First-principles data

DFT-PBEsol run on monoclinic ordered Mg0.8Zn0.1Cd0.1O in C2/m finished: density = 4.508 g/cm³, mean distance to the nearest neighbour = 2.085 Å, lattice constant a = 5.231 Å, lattice constant b = 15.19 Å, lattice constant c = 5.231 Å, β of the conventional cell = 109.4 °
LDA (VWN) run on r-BN in R3m, sheet, 2 layers finished: theoretical smallest direct gap = 4.364 eV; vs lab value: BN (hexagonal layered, P63/mmc): smallest direct gap = 6.36 eV (film, 300 K, photocurrent excitation spectroscopy)
DFT-PBE run on monoclinic Ir2SbAsS2(001) in P2_1, t_film = 11.8 Å finished: electron affinity = 4.51 eV
DFT-PBE run on tetragonal ordered ZnS0.5Se0.5 in P-4m2, neutral point defect Zn_i, 32 atoms per supercell finished: largest shift of a host atom = 0.121 Å
SevenNet-0 (machine-learned potential) run on monoclinic CoNiSi2(001) in P2_1, t_film = 13.3 Å finished: surface energy = 0.91 J/m2
PET-OMat-S+D3(BJ) (machine-learned potential) run on GeCrTe3 in R-3, sheet, 2 layers finished: cleavage energy = 0.45 J/m2
GLLB-SC run on orthorhombic ordered SnS0.5Se0.5 in Pmc2_1, isolated sheet, number of layers: 3 finished: theoretical band gap = 1.29 eV
DFT-r2SCAN run on scacchite (MnCl2) in R-3m, sheet, 3 layers (remark: not the ground state) finished: electron affinity = 4.08 eV
DFT-HSE06 run on CaMoO4 in I41/a finished: theoretical smallest direct gap = 4.862 eV; vs lab value: band gap = 3.87 eV (powder, optical band gap)
DFT-PBE run on monoclinic ordered WGe0.75Si1.25 in Pm, neutral point defect V_Si (site 5 of 5), 24 atoms per supercell finished: density of states within about 0.4 eV of the Fermi level = 0.355 states/eV per atom
DFT-r2SCAN run on L12 CoNi3 in Pm-3m, neutral point defect V_Ni, 32-atom simulation cell, Ni-rich chemical potentials (remark: doubtful: the cells may be in different spin or electronic states, so their differences needn't come from the stated change) finished: formation energy = 1.18 eV
DFT-PBEsol run on NiSi2 in Fm-3m finished: formation energy = -0.45 eV/atom; vs lab value: formation enthalpy = -86.5 kJ/mol (298 K)
DFT-PBE run on monoclinic Ta5VC6(100) in C2/m, t_film = 19.8 Å finished: work function = 3.69 eV
DFT (LDA) run on monoclinic ordered PbS0.5Se0.5 in C2/m finished: formation energy = -0.57 eV/atom
r²SCAN+rVV10 run on orthorhombic ordered Cd0.2Hg0.8Te in F222, point defect Bi_Hg (site 1 of 2), substituted fraction x = 1/12 finished: theoretical widest gap near the Fermi level = 0.387 eV, theoretical gap between filled and empty levels = 0.000 eV; vs lab value: undoped Cd0.2Hg0.8Te (alloy, F-43m): band gap = 0.16 eV (298 K, optical absorption)
HSE06@PBE run on monoclinic LuNbO4(001) in P2/c, t_film = 5.2 Å finished: ionization energy = 8.57 eV
SevenNet-0+D3(BJ) (machine-learned potential) run on WMoSe2S2 in P3m1, Br substituting for Se (next to 3 W), 1 in 8 finished: substitution energy = 0.49 eV
DFT-PBEsol run on WC-type NbN(11-20), t_film = 4.4 Å finished: work function = 3.88 eV; vs lab value: NbN (phase not stated): work function = 3.92 eV
DFT-PBEsol run on rhombohedral CoFe(11-20) in R-3m, t_film = 8.7 Å finished: mean distance to the nearest neighbour = 2.405 Å, distance between the film's outermost nuclei = 7.515 Å, shortest distance between two atoms = 2.331 Å
DFT-r2SCAN run on orthorhombic CoWP in Pnma, point defect Ni_Co, substituted fraction x = 1/8 (remark: doubtful: it includes the strain energy of another functional's geometry) finished: substitution energy = 0.20 eV
DFT (LDA) run on orthorhombic ZrTe5 in Cmcm, isolated sheet, 1-layer slab (remark: doubtful) finished: work function = 4.69 eV
DFT (LDA) run on TiSSe in P3m1, sheet, 1 layer (remark: doubtful) finished: work function = 5.63 eV
revTPSS run on tetragonal VWTa2Ge2Si6 in I4mm finished: density of states within about 0.4 eV of the Fermi level = 0.289 states/eV per atom
DFT-PBE run on Ge2SiC in P3m1, (11-20) surface, 5.2 Å film (remark: doubtful) finished: work function = 4.83 eV